Computed values

Q: What does r²SCAN give for Y2InB2 [P-6m2] (remark: the magnetic order is undecided)?
A: The maximum local magnetic moment is 0.07 μB, the magnetisation μ0M is 0.06 T, the magnitude of the spin polarization at the Fermi level is 5 % and the E(lowest non-FM order) − E(FM) is 3 meV per magnetic atom.

Task: estimate the Boltzmann equation in PET-MAD, on a structure that the potential relaxed and DFT didn't result for Y₅Bi₂O₆F₉ [Pc] (temperature: 300).
Answer: average κL at 300 K (MLIP, BTE) 1.39 W/(m K), maximum directional lattice thermal conductivity κ_lat at T = 300 K (BTE with MLIP force constants) 1.81 W/(m K), lattice contribution to the thermal conductivity at 300 K, minimized over direction (Boltzmann equation, ML interatomic potential) 1.14 W/(m K), κL,max/κL,min at 300 K (MLIP, BTE) 1.59, MLIP-BTE average κ_lat at 300 K with no isotope scattering 1.39 W/(m K) and MLIP-predicted mean relative line width of the phonon modes at 300 K from the Peierls-Boltzmann equation 4.50 %

Q: What does r²SCAN give for Bi₃IrO₇ [Cmcm]?
A: The crystal density is 10.03 g cm⁻³, the decomposition energy ΔEd (compound minus competing phases) is 32 meV atom⁻¹, the cohesive energy (E_coh) is 4.22 eV/atom and the density of states at the Fermi energy is 0.26 per eV per atom.

Task: estimate the HSE06 result for beta-FeP₄.
Answer: theoretical electronic band gap 1.73 eV
Measurements on FeP4 (monoclinic, P21/c) find a band gap of 0.32 eV (300 K, thermal gap, twice the resistivity activation energy, resistivity vs temperature).

Task: estimate the r²SCAN result for Gd₂MnAl₃ [P6₃/mmc].
Answer: maximum local magnetic moment 7.44 μB, magnetisation μ0M 1.13 T, magnitude of the spin polarization at the Fermi level 15 % and E(lowest non-FM order) − E(FM) -90 meV per magnetic atom

Task: estimate the r²SCAN result for KIrTe2 [R-3m].
Answer: average volume per atom 28.2 A^3/atom

Q: What does r²SCAN give for Tl₂Ti₂O₅ [C2/m]?
A: The average volume per atom is 16.2 A^3/atom.

Task: estimate the perturbation theory (r²SCAN) result for Au₄SiSe₄ [I4̄2m] (temperature: 900, bands: hse06, carriers: holes, doping: 19).
Answer: ε_inf specified in the AMSET settings 9.8

Q: What does r²SCAN give for rutile-type OsO₂?
A: The ΔHf is -1.06 eV/atom.
As measured, it has a formation enthalpy of -295.8 kJ/mol (298.15 K, solid-electrolyte emf with DSC heat capacity).

Q: What does r²SCAN, without spin-orbit coupling, over all directions give for Ra2PbTiO6 [Amm2]?
A: The me* is 0.52 m_e.

Q: What does isotropic Eliashberg theory in r²SCAN give for V₄Be₂C₅ [P3̄m1]?
A: The r2SCAN-based critical temperature within the isotropic Migdal–Eliashberg formalism is 4.1 K.

Task: estimate the RPBE result for Ni₂Al₂GeSi [Pnma] (compare: mixture).
Answer: volume V from the Hammer–Hansen–Nørskov functional (RPBE) 14.89 A^3/atom and RPBE formation energy -0.419 eV/atom